Task: estimate the HSE06 result for LaCoO3 in R-3c.
Answer: calculated max. energy gap near EF 2.638 eV and calculated occupied-unoccupied gap 2.638 eV
Experimentally, it has a band gap of 0.6 eV (rhombohedral distorted perovskite).

Task: estimate the r2SCAN result for a neutral O vacancy in Zr6N2O in Pnnm (36-atom cell).
Answer: density of states within about 0.4 eV of the Fermi energy 0.634 states/eV per atom